Calculated properties

crystal; symmetry; system; method; remark; magnetic moment [μB/atom]; expt.
MnLi2RbO3; Pmmn; -; PBE+U; -; 0.6; -
NbFePb2O6; Amm2; at the lattice parameters of Ba2FeNbO6; GGA-PBE; -; 0.4; -
NbTiO4; I-4m2; +1.6% equibiaxial strain in (001); GGA-PBEsol; -; 0.1; -
VInCsO4; Imm2; -; r²SCAN; -; 0.0; -
NiPtCoFe; Pmmm; +1.5% equibiaxial strain in (001); rVV10; -; 1.4; unstrained NiPtCoFe (alloy, Fm-3m): saturation moment per atom 1.452 μB (50 K, isothermal magnetization)
Tl2CoBa2O6; Cm; -; r²SCAN; -; 0.2; -
CoI2; C2/m; -; rVV10; -; 0.1; -
RuCo5; Amm2; +1.5% biaxial strain in the (100) plane; GGA-PBE; -; 1.2; -
MoVS2Te2; P-6m2; -; r2SCAN+rVV10; -; 0.2; -
VAlC2; P3m1; -2% uniaxial deformation along [0001]; GGA-PBEsol; -; 0.0; -
FeCoNi; I4mm; -; GGA-PBE; -; 1.7; Fe0.3333Co0.3333Ni0.3333 (alloy, Fm-3m): saturation moment per atom 1.7 μB (5 K, SQUID magnetometry)
Cr2CoO5; P2_1; -; PBE+U; -; 0.0; -
NiPdFe6; P4/mmm; -1.5% equibiaxial strain in (001); GGA-PBEsol; -; 2.1; -
RuHfBa2O6; P4/mmm; -; LDA; not the ground state; 0.1; -
NiPS3; C2/m; -; rVV10; -; 0.0; -
HfFe6Al6; Immm; -; GGA-PBE; -; 0.8; -
AlCo4SiO8; F-43m; -2.4% uniaxial deformation along [111]; GGA-PBE; -; 0.9; -
VTiHf2N4; Cmmm; +2% biaxial (001) strain at constant perpendicular cell length; LDA; -; 0.1; -
PbAlMn; P4/nmm; -; SCAN; -; 1.0; -
Ni6CoMn; P4/mmm; -; r²SCAN; -; 1.2; -
CrMnCsF6; Imma; -; PBE+U; -; 0.9; -
Co6WTa; P4/mmm; -; GGA-PBEsol; doubtful; 0.0; -
Cu3Fe3Sb2; P-4m2; -; r²SCAN; -; 1.1; -
AlCr2As; P2_1; -1.5% equibiaxial strain in (100); GGA-PBEsol; -; 0.2; -